First-principles data

SnCoCu$_2$ (R3m) (P = 2.5 GPa) was studied in DFT (PBEsol), where its average DOS within approximately ±0.2 eV of the Fermi level equals 0.867 states/eV per atom, its spin polarization ratio near the Fermi energy equals -57.23 % and its max. atomic spin moment m$_s$ equals 1.321 Bohr magnetons.
NiPt$_2$Ti$_3$Si$_3$ (Cm) was studied in DFT-LDA, where its calculated E$_g$ equals 0.9 eV.
CF-type Al$_2$CaO$_4$ (under biaxial strain of -3% in the (001) plane) was studied in DFT (PBEsol), where its elastic strain energy equals 22.69 meV per atom and its direction-averaged in-plane stress σ$_{ip}$ (positive for tension) equals -13.42 GPa.
Mn$_2$KF$_7$ (Cmmm) was studied in DFT-LDA, where its magnetization M equals 0.8 Bohr magnetons per atom.
L12 GaFe$_3$ (Pm-3m) was studied in DFT (PBEsol), where its lattice constant a equals 3.598 Å, its calculated density equals 8.458 g/cc, its avg. NN distance r$_{NN}$ equals 2.544 Å, its smallest first-neighbour distance of iron equals 2.544 Å and its maximum first-shell bond length around iron equals 2.544 Å. Experiment gives it a = 3.679 Å (diffraction).
IrCoRhAl4 (Amm2) was studied in PET-OMat-S (machine-learned potential), where its V/N equals 14 Å³ per atom.
IrNi2Sn (P4/mmm) was studied in HSE06 hybrid DFT, where its calculated E$_g$ equals 0.0 eV.
ZnKAs (P6$_3$/mmc) was studied in r2SCAN meta-GGA, where its V/N equals 26 Å³ per atom. In experiments on ZnKAs (P63/mmc), the volume is 26.43 Å³/atom (diffraction).
Within SCAN+rVV10, ZnCd$_4$O$_5$ (I4) (remark: doubtful: the gap is so narrow that the bands may be crossed or inverted) is found to have a calculated E$_g$ of 0.0 eV. As measured, Cd0.8Zn0.2O (alloy, Fm-3m) has an optical gap of 2.52 eV (film, Optical gap).
LuSeH (P-6m2) was studied in HSEsol, where its calculated direct band gap equals 2.606 eV and its median optical excitation energy equals 6.076 eV.
Within r²SCAN+D3(BJ), Sr$_3$Ga$_3$Ge$_2$TaO$_{14}$ (P321) (under biaxial strain of +2% in the (0001) plane) is found to have an electron effective mass m* of 0.43 m_0.
Within r²SCAN+D4, P$_2$S$_3$ (P2$_1$/m) is found to have a reflectance (589 nm) of 53.23 %, an optical constant n at 589 nm of 3.595, an optical extinction coefficient at a wavelength of 589 nm of 3.104, an optical constant n at 193 nm of 1.656 and an optical extinction coefficient at a wavelength of 193 nm of 1.792.
Sn$_4$SeS$_3$ (Pm) (under biaxial strain of -2.4% in the (010) plane) was studied in N12, where its elastic strain energy equals 4.958 meV per atom and its direction-averaged in-plane stress σ$_{ip}$ (positive for tension) equals -1.275 GPa.
WSBr$_4$ (P-1) was studied in DFT-LDA (remark: doubtful), where its hole eff. mass (directional harmonic avg.) equals 3.415 m_0.
Within DD-PBE0, B$_2$PAs (R3m) (+2.4% biaxial strain in (10-10), no Poisson relaxation) is found to have a calculated direct band gap of 3.187 eV.
CaBeO$_2$ (I-42d) was studied in DD-r²SCANH, where its calculated direct band gap equals 8.204 eV.
Within DFT (PBEsol), MoSn3S6Se2 (C2/m) is found to have an E$_f$ of -0.4 eV per atom.
Within PET-OMat-S (machine-learned potential), CuFe$_3$ (Cmcm) is found to have an E$_f$ of 0.1 eV per atom.
Ca$_2$BaNP (P4/mmm) (keeping the SrCa$_2$NP lattice) was studied in LDA (VWN), where its average DOS within approximately ±0.2 eV of the Fermi level equals 0.152 states/eV per atom.
Zn$_3$Ga$_2$RuLa$_3$ (P-62m) was studied in SOGGA, where its average DOS within approximately ±0.2 eV of the Fermi level equals 0.858 states/eV per atom.
Nb5Pb (Cmmm) (-0.5% biaxial strain in the (010) plane) was studied in HSE06 hybrid DFT, where its average DOS within approximately ±0.2 eV of the Fermi level equals 0.629 states/eV per atom, its elastic strain energy equals 0.828 meV per atom and its direction-averaged in-plane stress σ$_{ip}$ (positive for tension) equals -1.400 GPa.
In$_4$AuAgZr$_2$ (Amm2) was studied in DFT (PBEsol), where its average DOS within approximately ±0.2 eV of the Fermi level equals 0.533 states/eV per atom.
In2Ga2BAs5 (R3m) (-4.5% biaxial strain in the (0001) plane) was studied in WC, where its calculated E$_g$ equals 0.0 eV.
Ca$_3$GeO$_5$ (P-43m) was studied in rSCAN, where its V/N equals 14 Å³ per atom.
TiCl$_2$ (Fmm2) (under biaxial strain of +0.5% in the (010) plane) was studied in r²SCAN+D3(BJ), where its V/N equals 19 Å³ per atom.
zinc-blende SnGe was studied in PET-OMat-S (machine-learned potential), where its G$_{VRH}$ equals 27.00 GPa, its polycrystalline Young's modulus (Hill) equals 67.05 GPa, its elastic stiffness constant C$_{11}$ equals 67.44 GPa, its elastic stiffness constant C$_{12}$ equals 31.22 GPa, its elastic stiffness constant C$_{44}$ equals 35.28 GPa and its ν$_H$ equals 0.242.
Within rVV10, C6H4S4 (P21/c) (at 4.5 GPa) (remark: doubtful) is found to have an electron effective mass m* of 1.12 m_0.
Within r²SCAN+rVV10, Ta$_2$NiCl$_{12}$ (P-1) (-1.2% uniaxial strain parallel to [100]) is found to have a max. atomic spin moment m$_s$ of 1.607 Bohr magnetons, an elastic strain energy of 0.495 meV per atom and a uniaxial normal stress (compression negative) of -0.570 GPa.
TlYSe$_2$ (R-3m) was studied in PET-OMat-S (machine-learned potential), where its B$_0$ equals 40 GPa.
TiHfCa$_3$O$_7$ (I4mm) (P = 4 GPa) was studied in DFT (PBEsol), where its hole eff. mass (directional harmonic avg.) equals 1.302 m_0.
Cu$_2$Ta (Cmcm) was studied in PET-OMat-S (machine-learned potential) (remark: without LO-TO splitting), where its highest phonon wavenumber at q = 0 (without LO–TO splitting) equals 205 1/cm.
Within DFT (PBEsol), SnCaS$_2$ (P4/nmm) (relaxed from P21/m) is found to have a B$_0$ of 60 GPa.